When monoclinic ClOF3 (Cm, No. 8) is calculated with diffusion Monte Carlo on cohesion (with LDA's fixed nodes, against r2SCAN+rVV10), the correction by diffusion Monte Carlo to the cohesive energy is -0.38 eV per atom.
When tetragonal Mg2Pd3AgCd2 (P4/mmm, No. 123) is calculated with r2SCAN, the magnetic moment is 0.0 μB per atom.
We ran r2SCAN on monoclinic ScB3O6 (C2, No. 5) and found that its shear modulus is 26 GPa and its Young's modulus is 69 GPa.
We ran HSE06 on Si2O(BO3)2 (P-3) and found that its theoretical band gap is 7.7 eV.
When cubic LiMg2Ag (Fm-3m, No. 225) is calculated with PBE, the volume is 19 Å³ per atom.
When hexagonal Hf3Ir3B2As (P-6, No. 174) is calculated with r2SCAN, the volume is 14 Å³ per atom.
We ran r2SCAN on cubic CaCu3Si4O12 (Im-3, No. 204) and found that its bulk modulus is 277 GPa.
When rhombohedral SrSiF6 (R-3m, No. 166) is calculated with r2SCAN+rVV10, the density is 4.17 g/cm³, the energy above competing phases is -131 meV/atom and the cohesive energy is 5.37 eV/atom.
We ran r2SCAN on cubic BaTl (Pm-3m, No. 221) and found that its volume is 39 Å³ per atom.
We ran HSE06 on rhombohedral ordered Ba0.5Ca0.5ZrO3 (R32, No. 155) and found that its theoretical band gap is 5.2 eV.
When EuB2O3F2 (P21/c) is calculated with r2SCAN, the volume is 10 Å³ per atom.
When orthorhombic SrPbZr2S6 (Pmc21, No. 26) is calculated with mBJ, the theoretical excess of the least direct gap over the band gap in mBJ is 0.09 eV.
We ran optB86b-vdW on orthorhombic TmO(OH) (Pmn21, No. 31) and found that its formation energy is -2.8 eV per atom.
We ran PBE on monoclinic Sr2CaWO6 and found that its volume is 14 Å³ per atom. When it is measured, the volume is 13.84 Å³/atom (293 K, diffraction).
When orthorhombic BaCu2Te2 (Pnma, No. 62) is calculated with r2SCAN, the theoretical band gap is 0.8 eV.
When triclinic NaPbNbTcO6 (P1, No. 1) is calculated with r2SCAN+rVV10, the magnetic moment is 0.0 μB per atom.